Simulation summary

La3Cu4 (Immm) by r2SCAN -> D_calc 6.85 g/cm^3, energy above the convex hull of competing phases 12 meV atom⁻¹, atomization energy per atom 4.07 eV per atom, density of states at the Fermi energy 0.71 per eV per atom
half-Heusler CaAuBi by r2SCAN+rVV10 -> atomic volume 27.0 Å3/atom; vs measured: volume = 26.80 Å³/atom (diffraction)
chalcopyrite MgSiP2 (I-42d), (110) surface by the study of adsorption in HSE06+D4 (starting from r2SCAN's structures) -> adsorption energy E_ads of CO calculated using HSE06 with the D4 dispersion correction -0.62 eV
MgHgO2 (R-3m) by the study of doping limits (r2SCAN, against HSE06's band edges) -> n-type doping limit below the CBM -0.50 eV, VBM-referenced Fermi energy at the hole-doping limit -0.07 eV
SnSb2Te3 (P-3m1) by r2SCAN+rVV10 -> shear modulus G 8 GPa, Young's modulus (Y) 22 GPa
Al2TeS2 (I4_1md) by r2SCAN -> shear modulus G 23 GPa, Young's modulus (Y) 55 GPa
CeRuAsN (P4/nmm) by r2SCAN -> {001} Wulff area fraction 11.7 %
Zr8C3N4 (C2/m), dilute As solute by r2SCAN -> E_sol(As) 0.19 eV, dissolution energy of arsenic at saturation 2.97 eV, lattice volume change per dissolved arsenic atom 14.9 Å3
HgIn4Te2Se (Cm) by r2SCAN+rVV10 -> shear modulus G 10 GPa, Young's modulus (Y) 26 GPa
AgInGeSe4 (I-4) by r2SCAN+rVV10 -> D_calc 5.59 g/cm^3, energy above the convex hull of competing phases -16 meV atom⁻¹, atomization energy per atom 3.39 eV per atom
orthorhombic Bi2SiO5 (Cmc2_1) by HSE06 -> computed smallest direct gap 4.02 eV
Pd2Sb3Te (P-3m1) by r2SCAN+rVV10 -> shear modulus G 20 GPa, Young's modulus (Y) 54 GPa
MnSiB (P2_1/m) by r2SCAN -> shear modulus G 160 GPa, Young's modulus (Y) 382 GPa
Mg2Cd3TeS4 (I-4m2) by r2SCAN+rVV10 -> D_calc 4.16 g/cm^3, energy above the convex hull of competing phases 51 meV atom⁻¹, atomization energy per atom 3.29 eV per atom
CaPdCu (Imma) by r2SCAN -> shear modulus G 37 GPa, Young's modulus (Y) 97 GPa
CdGa2O4 spinel by HSE06 -> computed VBM–CBM gap 3.38 eV; vs measured: band gap = 3.5 eV (powder, diffuse reflectance)